Calculated properties

crystal	space group	system	functional	result	lab value
Al3NP2	C222	neutral Cu interstitial, 24-atom cell	AM05	computed HOMO-LUMO gap 0.000 eV	-
RuNiGaAl	P4mm	-	GGA-PBEsol	minimum optical phonon frequency ω_min at the Γ point (imaginary modes negative) 150.7 1/cm	-
MnSb	P6_3/mmc	-	r2SCAN meta-GGA	net magnetic moment μ 1.68 μB/atom	saturation moment per atom = 1.75 μB
fcc Ga	-	-	revPBE	density of electronic states g(E) within roughly 0.4 eV on either side of the Fermi level 0.389 states/eV per atom	-
LaLuTa2O8	P2	-	BLYP	electron effective mass m* 2.43 m_0	-
ordered CdSe0.5Te0.5	R3m	-	HSE06@PBE	computed VBM–CBM gap 0.81 eV	-
zinc-blende GaP	F-43m	(110) surface, 15.4 Å film	GGA-PBEsol	E_vac − E_CBM 4.30 eV	electron affinity = 3.74 eV ((110) face, photoemission ionisation energy less the band gap)
Sb2Te3	R-3m	sheet, 3 layers	r2SCAN+rVV10	VBM depth below vacuum 4.62 eV	-